Computed values

## InGa2B2Bi5 [R3m]
GGA-PBEsol results
formation energy from the elements: 0.50 eV per atom

## HfVSn2S8 [P3m1], FM
HSE06+D3(BJ) results
remark: doubtful
theoretical band-gap energy: 0.31 eV

## NiAs-type MgTe [P6_3/mmc], uniaxial [11-20] strain of -1%
PET-OMAD-S (machine-learned potential) results
volume: 25.6 Å³ per atom
expt.: unstrained MgTe (P63mc): volume = 33.00 Å³/atom (diffraction)

## Cu3BiO6 [Cmmm]
GGA-PBEsol results
volume: 11.1 Å³ per atom

## ramsdellite-type TiO2, uniaxial [001] strain of +2.4%, laterally clamped
GFN1-xTB (tight binding) results
strain energy per atom: 2.211 meV/atom
uniaxial stress (tension positive): 2.913 GPa

## W2TiMoSe8 [Pmm2]
r2SCAN+rVV10 results
density of states within about 0.4 eV of the Fermi energy: 0.294 states/eV per atom

## ZrTiPd2Si2 [I-4]
WC results
density of states within about 0.4 eV of the Fermi energy: 0.829 states/eV per atom

## Co2Pd5Ni5 [C2/m]
EAM (force field) results
bulk modulus: 159 GPa